Computed values

Compound, Space group, System, measured, Theory, Mean atomic volume [Å^3/atom]
C, Fd-3m, -2% equibiaxial strain in (001), unstrained C (Fd-3m): volume = 5.67 Å³/atom (diffraction), PBE, 5.5